Computed values

[GGA-PBE] VMoN2 [P-3m1], (10-10) face, 9.6 Å slab: work function = 4.33 eV
[GGA-PBE] HfZrC2 [R-3m], (11-20) face, 8.2 Å slab: work function = 3.65 eV
[GGA-PBE] NiFe [P-6m2], (11-20) surface, 3.7 Å film: work function = 3.71 eV
[r2SCAN+rVV10] WMoN2 [Imm2], (100) surface, 7.2 Å film: work function = 4.56 eV
[r²SCAN] AlTaCSi [R3m], (11-20) face, 9.1 Å slab: work function = 4.10 eV
[GGA-PBEsol] rock-salt TaC [Fm-3m], (001) surface, 8.9 Å film: work function = 3.55 eV; vs experimental value: work function = 4.3 eV ((001) face, experiment quoted from Aizawa)
[GGA-PBEsol] ThRhAl [P-62m], (10-10) face, 18.4 Å slab: work function = 3.02 eV
[GGA-PBEsol] Fe2P-type Pt2Ge, (10-10) face, 11.7 Å slab: work function = 5.15 eV
[RPBE] PtCu, (11-20)-oriented film, approx. thickness: 10 Å, orientation: {110} (parent cubic basis), substitution: Ag for outermost Cu: work function = 4.45 eV
[GGA-PBE] FeCoB2 [Pmn2_1], (100) face, 6.0 Å slab: work function = 5.01 eV
[GGA-PBEsol] Fe3Ni2 [R-3m], (10-11) face, 9.9 Å slab: work function = 4.63 eV
[GGA-PBEsol] VTaC2 [R-3m], (11-20) surface, 9.2 Å film: work function = 4.23 eV
[GGA-PBEsol] ScAg2, (001)-oriented film, ~14 Å thick, outermost Ag replaced by Au: work function = 4.93 eV
[r²SCAN] dhcp Co [P6_3/mmc], (0001) face, 13.9 Å slab: work function = 4.97 eV; vs experimental value: Co (hcp, P63/mmc): work function = 5.1 eV ((0001) face, 300 K, photoemission)
[r²SCAN] GaBi, (110)-oriented film, ~11 Å thick, outermost Bi replaced by P (remark: doubtful): work function = 4.72 eV
[GGA-PBEsol] PdNiSi2 [Pmm2], (110) surface, 9.1 Å film: work function = 4.81 eV